With PBE, we obtain for Al1 N3 Sc2 (#139) a shear modulus (Hill average) of 154.7 GPa, a Young's modulus (Hill average) of 369.9 GPa, an elastic constant C11 of 419.3 GPa, an elastic constant C12 of 53.16 GPa and an elastic constant C13 of 126.7 GPa.
With PW91, we obtain for Pb4 S4 Se1 Sn2 Te1 (#38) a calculated smallest direct gap of 0.817 eV.
Calculations on Bi1 Li2 Nb1 O6 (#83) with r²SCAN yield an energy of formation of -1.89 eV per atom.
Calculations on In2 S1 Se1 (#187) (ε_biax = +1% in the (0001) plane) with rev-vdW-DF2 yield an energy relative to the unstrained cell of 1.369 meV/atom and a mean in-plane stress, positive in tension of 0.776 GPa.
Calculations on Ba2 Cu1 O6 Te1 (#139) (ε_biax = +1% in the (110) plane) with PBEsol yield a lattice constant a of 5.656 Å, a lattice constant c of 8.403 Å, a density of 6.941 g/cm³, a mean distance to the nearest neighbour of 2.129 Å, a shortest distance from O to its first shell of neighbours of 1.929 Å and a longest distance from O to its first shell of neighbours of 2.080 Å.
Calculations on C1 Ru1 Zr1 (#189) with vdW-DF yield a density of states within about 0.2 eV of the Fermi level of 0.491 states/eV per atom.
Calculations on AuF (I4/mmm) with rev-vdW-DF2 yield a volume of 15.9 Å³ per atom.
With r²SCAN, we obtain for Ge3 N8 Si1 Zn4 (#1) (+2.4% strain along the [010] axis, no transverse cell relaxation) a mean distance to the nearest neighbour of 1.863 Å, a shortest distance from Si to its first shell of neighbours of 1.753 Å and a longest distance from Si to its first shell of neighbours of 1.793 Å.
With rSCAN, we obtain for Co1 Cu1 Pt2 (#160) a density of states within about 0.2 eV of the Fermi level of 0.657 states/eV per atom, a mean Fermi velocity of 4.937 10⁵ m/s, a spin polarisation near the Fermi level of -43.16 % and a largest spin moment on one atom of 2.051 μB.
With LDA, we obtain for Nb1 O6 Pb2 Sc1 (#25) (remark: without LO-TO splitting) a top optical phonon of 757 cm⁻¹.
In experiments on ScPdSb (F-43m), the band gap is 0.23 eV. With GW (G0W0 from PBE), we obtain for half-Heusler ScPdSb (#216) a calculated band gap of 0.47 eV.
Calculations on Au1 La1 (#63) (ε_biax = +1% in the (001) plane) with PBEsol (remark: without LO-TO splitting) yield a top optical phonon of 120 cm⁻¹.
With PBEsol, we obtain for Co1 Fe3 Mn3 (#8) (ε_biax = +0.5% in the (100) plane) (remark: doubtful) a lattice constant a of 7.629 Å, a lattice constant b of 3.453 Å, a lattice constant c of 5.421 Å, a density of 9.199 g/cm³, a mean distance to the nearest neighbour of 2.403 Å and a shortest distance from Mn to its first shell of neighbours of 2.400 Å.
With PBEsol, we obtain for Fe1 Ru1 (#166) (remark: not the ground state; doubtful) a net moment of 0.92 μB per atom.
When unstrained Si (4-layer polytype, P63/mmc) is measured, the band gap is 1.2 eV (optical transmission). Calculations on hexagonal diamond elemental silicon (ε_biax = +2.4% in the (0001) plane) with HSE06 yield a calculated band gap of 0.94 eV.
Calculations on Mo1 Se1 Ta1 Te3 (#164) with r²SCAN yield a calculated band gap of 0.00 eV.
Calculations on N2 Rb1 Sc1 Zn1 (#115) with MACE-MPA-0 (machine-learned potential) yield a volume of 19.5 Å³ per atom.
Calculations on Mg5 O6 Zn1 (#12) (ε_biax = +1.2% in the (001) plane) with PBEsol yield a mean electron mass of 0.32 electron masses.
Calculations on FePtNi6 (P4/mmm) (+1% uniaxial strain along [110]) with PBE yield a mean transverse strain of -0.289 %.
With PBE, we obtain for Al1 As4 B1 Ga2 (#156) (-4.5% strain along the [1-100] axis, no transverse cell relaxation) an energy relative to the unstrained cell of 18.26 meV/atom and a uniaxial stress, positive in tension of -6.376 GPa.
With r²SCAN, we obtain for Hf1 O8 Si1 Sn2 (#47) a volume of 11.2 Å³ per atom.
Calculations on N5 Sc4 Y1 (#71) with PET-OMAD-S+D3(BJ) (machine-learned potential) yield a shear modulus (Hill average) of 160.9 GPa, a Young's modulus (Hill average) of 381.5 GPa, a Poisson's ratio (Hill average) of 0.185, a longitudinal speed of sound in a polycrystal of 9.228 km/s, a transverse speed of sound in a polycrystal of 5.736 km/s and an elastic Debye temperature of 833.9 K.
With MACE-MPA-0 (machine-learned potential), we obtain for Si1 Yb1 (#63) (under uniaxial strain of -0.8% in the [100] direction) (remark: without LO-TO splitting) a top optical phonon of 359 cm⁻¹.
With PBEsol, we obtain for Bi2 Ge1 Se2 Te2 (#44) a volume of 30.3 Å³ per atom.
Calculations on S1 Se1 Zr1 (#156) with PBE+D3(BJ) yield a volume of 23.1 Å³ per atom.
Calculations on C2 Ge1 Sn1 (#187) with LDA yield a lowest optical phonon at the zone centre (negative if imaginary) of -190.5 cm⁻¹.
With WC, we obtain for Ba6 O2 Sn1 Zr1 (#123) a density of states within about 0.2 eV of the Fermi level of 1.169 states/eV per atom.
Calculations on Mn2 Te3 Zn1 (#164) (under uniaxial strain of -0.5% in the [0001] direction) with r²SCAN yield a net moment of 1.52 μB per atom.
With GFN1-xTB (tight binding), we obtain for Al1 B1 In6 N8 (#111) a volume of 14.9 Å³ per atom.
Calculations on C6 Pb1 Si5 (#156) (ε_biax = -2.4% in the (0001) plane) with PBE yield a volume of 11.2 Å³ per atom.
With PBEsol, we obtain for C2 Ge1 Sn3 (#186) (ε_biax = +1.5% in the (11-20) plane) a density of states within about 0.4 eV of the Fermi level of 0.221 states/eV per atom and a mean in-plane stress, positive in tension of 2.238 GPa.
With PET-OMAD-S (machine-learned potential), we obtain for Zr4AlIn (P-6m2) a shear modulus (Hill average) of 45.93 GPa, a Young's modulus (Hill average) of 119.4 GPa, an elastic constant C11 of 166.5 GPa, an elastic constant C12 of 92.91 GPa, an elastic constant C13 of 47.02 GPa and an elastic constant C33 of 190.6 GPa.